Computed values

MACE-MPA-0 (machine-learned potential) predicts that rhombohedral SrTiF6 in R-3m, No. 166 (-2.25% biaxial strain in the (0001) plane) has a total energy per atom referenced to zero strain of 5.152 meV/atom and a mean biaxial stress (tension positive) of -2.871 GPa.

DFT (LDA) predicts that Ni6SnSb in P-6m2 has a near-Fermi-level density of states (DOS, window half-width ≈ 0.2 eV) of 0.619 states/eV per atom.

PBEsol+D3(BJ) predicts that tetragonal ordered Ga0.5Al0.5P in P-4m2, No. 115 has a mean atomic volume of 20.1 Å³ per atom.

DFT (r2SCAN) gives tetragonal CdZnPb2Bi4 in I-4, No. 82 a crystallographic density Dx of 7.817 g/cc, a mean nearest-neighbor separation of 2.823 Å, a cell parameter a of 6.689 Å, a unit-cell edge length c of 13.56 Å and an average of the 4 shortest interatomic distances from the Bi site of 2.914 Å.

DFT (r2SCAN) predicts that LuAsO4 in I41/a (on the lattice of LuVO4) has a mean nearest-neighbor separation of 1.802 Å and an average of the 4 shortest interatomic distances from the As site of 1.703 Å.

In the lab, In2S3 (β, I41/amd) shows a static permittivity of 13.5 (300 K, n-type). DFT (r2SCAN) predicts that orthorhombic In2S3 in Fddd, No. 70 has a static εr of 24.5.

OFR2 predicts that In2GaAlP3Bi in Cm has a formation energy per atom of -0.24 eV/atom.

DFT-PBEsol predicts that SrMoAsO6 in P312 has a lowest zone-centre optic mode frequency (negative when imaginary) of 109.2 cm-1.

DFT-PBEsol predicts that KLiMgTe2 in P3m1 has an electron effective mass m* of 0.20 m_e.

WC predicts that tetragonal Hf2AgCu in P4/mmm, No. 123 has a mean atomic volume of 17.6 Å³ per atom.

GW (G0W0@r2SCAN) predicts that NaYSSe in R3m has a theoretical direct band gap of 4.409 eV.

WC gives zinc-blende AlP (-1.5% biaxial strain in the (111) plane) a mean atomic volume of 20.2 Å³ per atom.

When ZnTe (F-43m) is measured, the volume is 28.22 Å³/atom (diffraction). HSE12 predicts that ZnTe in P63/mmc has a mean atomic volume of 23.8 Å³ per atom.

DFT (LDA) predicts that cubic TiAl3N4 in Pm-3m, No. 221 has a near-Fermi-level density of states (DOS, window half-width ≈ 0.4 eV) of 0.162 states/eV per atom and a mixing energy relative to AlN and TiN in the Fm-3m structure of 150.8 meV/atom.

When Ga0.75Al0.25As (alloy, F-43m) is measured, the band gap is 1.81 eV (film, 300 K, direct, reflectivity). GLLB-SC predicts that cubic ordered Ga0.75Al0.25As in P-43m, No. 215 (on the lattice of Ga3AlP4) has a theoretical energy band gap of 2.06 eV.

hybrid DFT (HSE06) gives Mg3ZnSe3Te in Pm a mean atomic volume of 27.1 Å³ per atom.

DFT-PBEsol predicts that orthorhombic BaZnAgSnGe in Imm2, No. 44 has a lowest zone-centre optic mode frequency (negative when imaginary) of 15.63 cm-1.

DFT (r2SCAN) gives YTaAl in P4/nmm a ρλ along the c-axis of 71.00 10⁻¹⁶ Ω m².

LDA+U predicts that K3La2TbS6 in C2/m has a magnetization M of 0.50 μB/atom.

DFT (LDA) predicts that rhombohedral CaAl2As2 in R-3m, No. 166 has a mean atomic volume of 22.3 Å³ per atom.

PBEsol on HSE06 bands + SOC gives tetragonal GeSi2 in I-4m2, No. 119 (remark: doubtful) an in-plane (basal) electron mobility at 300 K of 1442 cm²/Vs and a mean transverse electron mobility (⊥ to the loading axis, 300 K) of 1442 cm²/Vs.

vdW-DF3-opt1 predicts that cubic TiRuTe in F-43m, No. 216 has a theoretical energy band gap of 0.77 eV.

Stillinger-Weber (force field) predicts that rhombohedral ordered Cd0.6Hg0.4S in R3m, No. 160 (-1% uniaxial strain along [0001]) has a total energy per atom referenced to zero strain of 0.765 meV/atom and an applied uniaxial stress (σ > 0 for tension) of -0.979 GPa.

DFT-PBEsol predicts that orthorhombic TaW4Ru in Cmm2, No. 35 has a mean atomic volume of 15.6 Å³ per atom.

DFT (r2SCAN) gives MnFeNiGa in F-43m a lowest zone-centre optic mode frequency (negative when imaginary) of 217.5 cm-1.

MACE-MPA-0 (machine-learned potential) gives hexagonal BaCdOSe in P63mc, No. 186 a mean atomic volume of 26.4 Å³ per atom.

DFT (LDA) gives orthorhombic Ga5AlAs4Sb2 in Pmm2, No. 25 a mean atomic volume of 24.0 Å³ per atom.

HISS gives trigonal ZrPt2S2Te4 in P3m1, No. 156 a theoretical energy band gap of 0.00 eV.

DFT (r2SCAN) gives rhombohedral Ca2PdAl3 in R-3m, No. 166 a theoretical energy band gap of 0.00 eV.

PET-OMat-S (machine-learned potential) predicts that FeGe2 in I4/mcm (-1.6% uniaxial strain along [001]) has a lowest zone-centre optic mode frequency (negative when imaginary) of 138.2 cm-1.

DFT-PBEsol predicts that rhombohedral Al7P2As3Sb2 in R3m, No. 160 has an elastic tensor component C33 of 136.1 GPa, an elastic tensor component C44 of 31.68 GPa, a ν_VRH of 0.272, an empirically estimated Vickers hardness of 5.563 GPa, a polycrystalline P-wave velocity of 5.730 km/s and a speed of sound (shear waves, polycrystal) of 3.207 km/s.

optB88-vdW predicts that rhombohedral ordered Ga0.5Al0.5N in R3m, No. 160 (+3.6% biaxial strain in the (0001) plane) has a theoretical energy band gap of 2.07 eV.